Simulation summary

HfNb2N3 [P2/m], at 5 GPa; r²SCAN; volume per atom: 10.8 Å³ per atom
MgIn [P4/mmm]; WC; volume per atom: 22.6 Å³ per atom [measured: volume 23.03 Å³/atom (diffraction)]
GaAlNSb [Pmm2]; PBE; volume per atom: 19.2 Å³ per atom
YCd4BiO4 [P4/mmm]; LDA; volume per atom: 17.6 Å³ per atom
SiSe2 [P-3m1]; r2SCAN+D3(BJ); volume per atom: 21.4 Å³ per atom [measured: SiSe2 (Ibam): volume 28.28 Å³/atom (diffraction)]
L11 PtCu [R-3m], under an applied pressure of 12 GPa; PBEsol; volume per atom: 12.8 Å³ per atom
RuCo [Cmmm]; LDA; volume per atom: 12.0 Å³ per atom
1T-PtTe2; PBE+D3(BJ); volume per atom: 24.1 Å³ per atom [measured: volume 24.43 Å³/atom (diffraction)]